Simulation summary

When Fe7C3 (Pnma) is calculated with r2SCANh, the lattice parameter a is 4.481 Å, the cell length b is 6.910 Å and the lattice parameter c is 11.978 Å. When it is measured, a = 4.537, b = 6.892, c = 11.913 Å (diffraction, on the paper's own axes).
When perovskite MnNaF3 is calculated with revPBE+D3, the elastic tensor component C33 is 84.4 GPa, the elastic tensor component C44 is 21.4 GPa and the elastic tensor component C66 is 24.9 GPa.
When chalcopyrite GaAgSe2 is calculated with r2SCAN+rVV10, the calculated energy band gap is 0.84 eV. When it is measured, the band gap is 1.8 eV (powder, optical band gap).
We ran MS2 on NiLa (Cmcm, no. 63) and found that its volume per atom is 22.0 Å^3/atom.
When orthorhombic W3Al2O12 is calculated with revTPSS, the isotropic modulus of rigidity is 40.9 GPa, the E (polycrystalline average) is 98.9 GPa, the orientation-averaged Poisson's ratio is 0.210, the elastic tensor component C11 is 89.0 GPa, the elastic tensor component C12 is 19.3 GPa and the elastic tensor component C13 is 18.2 GPa.
We ran r2SCANh on CdP4 (P2_1/c, no. 14) and found that its lattice parameter a is 5.285 Å, its cell length b is 5.170 Å, its lattice parameter c is 7.644 Å and its unit-cell angle β is 99.31 degrees. When it is measured, a = 5.27, b = 5.19, c = 7.66 Å (X-ray diffraction, on the paper's own axes).
When aragonite (CaCO3) is calculated with HSE06, the volume per atom is 11.4 Å^3/atom. Experimentally, it has a volume of 11.35 Å³/atom (diffraction).
When Co2B (I4/mcm, no. 140) is calculated with AM05, the lattice parameter a is 4.899 Å and the lattice parameter c is 4.169 Å. Measurements on Co2B (I4/mcm) find a = 5.02, c = 4.22 Å (tetragonal CuAl2-type).
When B2 RuGa (Pm-3m) is calculated with HSEsol, the magnetization M is 0.12 Bohr magnetons per atom.
When NaCl-type BaS (lattice parameters and atomic positions from r2SCAN+rVV10) is calculated with r2SCAN+rVV10 with independent particles and HSE06's gap, the high-frequency dielectric constant is 4.40. When BaS (Fm-3m) is measured, the electronic permittivity is 4.64 (rock-salt).
When Pb2Pd (I4/mcm, no. 140) is calculated with revPBE, the formation energy is -0.19 eV per atom.
We ran HSEsol on B33 PtHf (Cmcm, no. 63) and found that its formation energy is -1.26 eV per atom. When it is measured, the formation enthalpy is -226 kJ/mol (experimental value quoted from Gachon et al.).
We ran r2SCAN+U with independent particles and HSE06's gap, where absorption reaches 1 per μm on spinel CoCr2O4 (Fd-3m) (on the r2SCAN+U structure) and found that its calculated optical band gap energy is 3.91 eV. When it is measured, the band gap is 2.5 eV (single crystal, 10 K, optical conductivity onset from reflectivity).
We ran PBE on ThSi2 (P6/mmm, no. 191) and found that its formation energy is -0.62 eV per atom. When it is measured, the formation enthalpy is -174.1 kJ/mol (hexagonal, 298 K).
When ZrSiS (P4/nmm) is calculated with BLYP, the formation energy is -1.08 eV per atom.
When rock-salt EuS is calculated with B3LYP, the spin magnetic moment of Eu is 6.89 μ_B.
When sulvanite NbCu3S4 (geometry optimized with r2SCAN) is calculated with DD-RSH-CAM with spin-orbit coupling, the calculated energy band gap is 3.21 eV.
When GdFe3B4O12 (R32, no. 155) (using the r2SCAN+U-optimized structure) is calculated with LC-ωPBE, the calculated energy band gap is 9.24 eV.
When IrHo (Pm-3m, no. 221) is calculated with HSE06, the lattice parameter a is 3.385 Å. In experiments on it, a = 3.383 Å (diffraction).
When GaYBa2Te5 (Cmc2_1, no. 36) is calculated with r2SCAN+D3, the lattice parameter a is 4.464 Å, the cell length b is 20.186 Å and the lattice parameter c is 14.160 Å. Experiment gives it a = 4.441, b = 20.035, c = 14.053 Å (153 K, diffraction, on the paper's own axes).
When beta-MnS (F-43m) is calculated with PBE0, the volume per atom is 22.1 Å^3/atom. When MnS (F-43m) is measured, the volume is 21.95 Å³/atom (diffraction).
We ran r2SCAN0 on inverse spinel Fe2CuO4 (Imma, no. 74) and found that its calculated energy band gap is 3.96 eV.
When Ta2K3AsS11 (Cc, no. 9) is calculated with r2SCAN+D3, the lattice parameter a is 14.305 Å, the cell length b is 12.388 Å, the lattice parameter c is 9.482 Å and the unit-cell angle β is 100.37 degrees.
We ran RPBE on spinel CuRh2S4 (Fd-3m) and found that its magnetization M is 0.00 Bohr magnetons per atom.
When cotunnite-type PbBr2 (Pnma) is calculated with PBE0, the calculated smallest valence-to-conduction band separation at the same k-point is 4.79 eV. When PbBr2 (Pnma) is measured, the optical gap is 3.93 eV (8 K, two-photon excitation spectroscopy).
When MnP-type NiSi (Pnma, no. 62) is calculated with revPBE+D3, the lattice parameter a is 5.072 Å, the cell length b is 3.333 Å and the lattice parameter c is 5.478 Å. In the lab, NiSi (Pnma) shows a = 5.175, b = 3.332, c = 5.609 Å (diffraction, on the paper's own axes).
We ran SCAN on livingstonite HgSb4S8 and found that its formation energy is -0.23 eV per atom.
We ran HSEsol on VOCl (Pmmn, no. 59) and found that its calculated energy band gap is 2.84 eV. In experiments on it, the optical gap is 2.1 eV (roughly, at an unstated temperature, by optical absorption, on thin flakes).
We ran PBEsol on zircon VTbO4 and found that its elastic tensor component C33 is 324 GPa, its elastic tensor component C44 is 45.5 GPa and its elastic tensor component C66 is 16.0 GPa. Experimentally, it has a C66 of 13.1 GPa.
We ran HSEsol on phenacite-type MoLi2O4 and found that its volume per atom is 13.2 Å^3/atom. Experimentally, it has a volume of 13.49 Å³/atom (150 K, diffraction).
When β-alumina (Al11NaO17) is calculated with PBE+D3, the formation energy is -2.98 eV per atom.
We ran r2SCAN+D4 on pyrochlore Zr2Nd2O7 and found that its volume per atom is 13.9 Å^3/atom. Measurements on it find a volume of 13.86 Å³/atom (diffraction).